DFT results

Bi3SbO4F4 [Cm]
functional: RS-DDH
calculated smallest valence-to-conduction band gap at the same k-point: 4.727 eV

MnCo2Sn3 [Cmmm]
functional: LDA
calculated band gap: 0.00 eV

In [Cmcm]
functional: BEEF-vdW
remark: doubtful: it includes the strain energy of another functional's geometry
E − E(I4/mmm): -0.36 meV atom⁻¹

Mg2Ge2PN3 [C2]
functional: r²SCAN
density ρ: 4.025 g/cm³
average distance from each atom to its closest neighbor: 1.983 Å
lattice constant a: 9.933 Å
b: 4.973 Å
cell parameter along the c axis: 5.053 Å
lattice parameter β (conventional cell): 118.1 deg

Ca₂MgTeS₂ [#15]
functional: HSE
V/N: 24.4 Å^3/atom

MgHgBe₂Te₄ [#156]
functional: r²SCAN
formation energy: -0.45 eV per atom

KLa₂NbO₆ [#12], +3% biaxial strain in the (010) plane, other dimensions held
functional: PET-OMat-S (machine-learned potential)
energy difference ΔE with respect to the unstrained lattice: 15.43 meV atom⁻¹
average in-plane stress (σ_xx + σ_yy)/2 (tensile > 0): 4.446 GPa

SrAu₃Ga₂ [#191]
functional: SCAN
electronic DOS in a window of about ±0.2 eV centered on the Fermi energy: 0.385 states/eV per atom

Al₄As₃Sb [#25], +1% biaxial strain in the (001) plane
functional: PET-OMAD-S (machine-learned potential)
energy difference ΔE with respect to the unstrained lattice: 1.368 meV atom⁻¹
average in-plane stress (σ_xx + σ_yy)/2 (tensile > 0): 0.898 GPa

YAu₄Ag₂ [#139]
functional: LDA
electronic DOS in a window of about ±0.2 eV centered on the Fermi energy: 0.560 states/eV per atom

La₂Ag₂SiGa [#156]
functional: GGA-PBEsol
formation energy: -0.51 eV per atom

4H-Ge [#194], +1.2% biaxial strain in the (11-20) plane
functional: GGA-PBEsol
softest optical mode frequency at q = 0 (negative if unstable): 47.13 1/cm

BAl2N3 [Imm2]
functional: r²SCAN
maximum zone-centre phonon frequency ω_max of the modelled cell: 879.8 1/cm

Ba2Lu2O5 [P4/mmm], at 8 GPa
functional: DSH+SOC
calculated band gap: 4.78 eV

Ru₃PdAl₄ [#229]
functional: LAK
remark: doubtful: it includes the strain energy of another functional's geometry
formation energy: -0.81 eV per atom

Co₂Cu₅Ni [#10]
functional: r²SCAN
net magnetization: 0.47 Bohr magnetons per atom

V₄In₂CO [#164]
functional: SOGGA
electronic DOS in a window of about ±0.2 eV centered on the Fermi energy: 0.755 states/eV per atom

BaZnO₂ [#152], -2.4% uniaxial strain along [0001]
functional: r²SCAN
static relative permittivity: 13.2

BaCa₂MgO [#123], on the lattice of BaSr2MgO
functional: WC
remark: without LO-TO splitting
top zone-centre optical mode: 220 1/cm

NbMoCN [#160], at 5 GPa
functional: PET-OMAD-S (machine-learned potential)
V/N: 10.3 Å^3/atom

TeO₃ [#167], +3% uniaxial strain along [0001]
functional: r²SCAN
lattice constant a: 4.874 Å
cell parameter along the c axis: 13.45 Å
density ρ: 6.322 g/cm³
average distance from each atom to its closest neighbor: 1.921 Å
smallest first-neighbour distance of tellurium: 1.921 Å
distance from Te to its farthest first-shell neighbor: 1.921 Å
measured: unstrained TeO3 (R-3c): a = 4.9, c = 13.02 Å (powder X-ray diffraction), density 5.1 g/cm³

BaNbAuAs2 [I-4m2], on the lattice of BaNbNiAs2
functional: PBEsol+DMFT
largest long-lived d-shell local moment in the paramagnetic state: 0.343 Bohr magnetons
highest instantaneous on-site magnetic moment of the d electrons: 1.785 Bohr magnetons
quasiparticle mass enhancement 1/Z: 1.145

Ni₉Cu₂Ag [#12]
functional: EAM (force field)
B_0: 137 GPa

K₂TeCl₄ [#139]
functional: r²SCAN
average electron effective mass: 0.80 m_0